Calculated properties

Within rev-vdW-DF2, W<sub>2</sub>Mo<sub>5</sub>C<sub>7</sub> in P-6m2 is found to have an energy of formation of -0.2 eV per atom. Within hybrid DFT (HSE06), P<sub>S</sub> in Ba<sub>2</sub>S in P4/nmm (1 of 8 replaced) is found to have a density of states within about 0.4 eV of the Fermi level of 0.582 states/eV per atom. Within hybrid DFT (HSE06), MgAuF<sub>5</sub> in P-1 is found to have a computed widest gap near the Fermi level of 4.518 eV and a computed gap between filled and empty levels of 4.518 eV. SrRhCoAs<sub>2</sub>(1 0 0) surface in I-4m2 (7.8 Å thick film) was studied in hybrid DFT (HSE06), where its computed band gap equals 0.0 eV. Within DFT (PBEsol), the (100) PrAu2Si2 surface in I4/mmm (4.2 Å thick film) is found to have a computed band gap of 0.0 eV. Experiment gives bulk PrAu2Si2 (I4/mmm) a band gap of 0 eV (metallic, no gap). V<sub>Fe</sub>[0] (site 3 of 3) in Fe<sub>5</sub>Pt<sub>3</sub> in Cmmm (Pt-rich environment, 32 atoms per supercell) was studied in PET-OMat-S (machine-learned potential), where its defect formation energy equals 1.2 eV. BaSr(3 1 1) surface in Fd-3m (11.5 Å thick film) was studied in r²SCAN+SOC, where its density of states within about 0.2 eV of the Fermi level equals 1.553 states/eV per atom. ScTiP(1 0 0) surface in P4/nmm (13.0 Å thick film) was studied in v2-sregTM, where its density of states within about 0.2 eV of the Fermi level equals 1.056 states/eV per atom. Pt<sub>4</sub>Ni<sub>3</sub>Sn(1 0 0) surface in I4/mmm (9.7 Å thick film) was studied in DFT (PBEsol), where its net moment equals 0.2 μB per atom. Sr<sub>2</sub>CoCuP<sub>2</sub>(11-20) surface in P-6m2 (7.8 Å thick film) was studied in hybrid DFT (HSE06), where its net moment equals 0.3 μB per atom. Sr<sub>3</sub>AgIn in Cmcm was studied in hybrid DFT (HSE06) (remark: doubtful: it includes the strain energy of another functional's geometry), where its energy of formation equals -0.3 eV per atom. TaRuFeAl(1 1 0) surface in F-43m (4.2 Å thick film) was studied in r²SCAN+rVV10, where its surface energy equals 2.9 J/m². Au<sub>6</sub>AgIn<sub>2</sub>(1 0 0) surface in P4<sub>2</sub>/mnm (8.9 Å thick film) was studied in DFT (PBEsol), where its density of states within about 0.2 eV of the Fermi level equals 0.350 states/eV per atom. TiV<sub>3</sub>Ru<sub>8</sub>Ni<sub>4</sub> in I4/mmm was studied in PET-OMat-S (machine-learned potential), where its shear modulus (Hill average) equals 117.1 GPa, its Young's modulus (Hill average) equals 302.1 GPa, its highest zone-centre vibration of the computed cell equals 258.1 cm⁻¹, its energy of mixing from VRu2Ni and TiRu2Ni in the P4/mmm structure equals -3.588 meV/atom, its Poisson's ratio (Hill average) equals 0.290 and its longitudinal speed of sound in a polycrystal equals 6.308 km/s. V<sub>Pd</sub>[0] (site 2 of 4) in YZr<sub>2</sub>Pd<sub>9</sub> in P4/mmm (24-atom supercell, referenced to the pure elements) was studied in r²SCAN+rVV10+SOC, where its defect formation energy equals 2.4 eV. Au<sub>Pt</sub> (site 3 of 3) in Pt<sub>3</sub>SnSeS<sub>7</sub> in Cm (16.7% Au doping) was studied in DFT-LDA (remark: doubtful), where its net spin moment of the cell equals 0.384 μB and its largest spin moment on one atom equals 0.081 μB.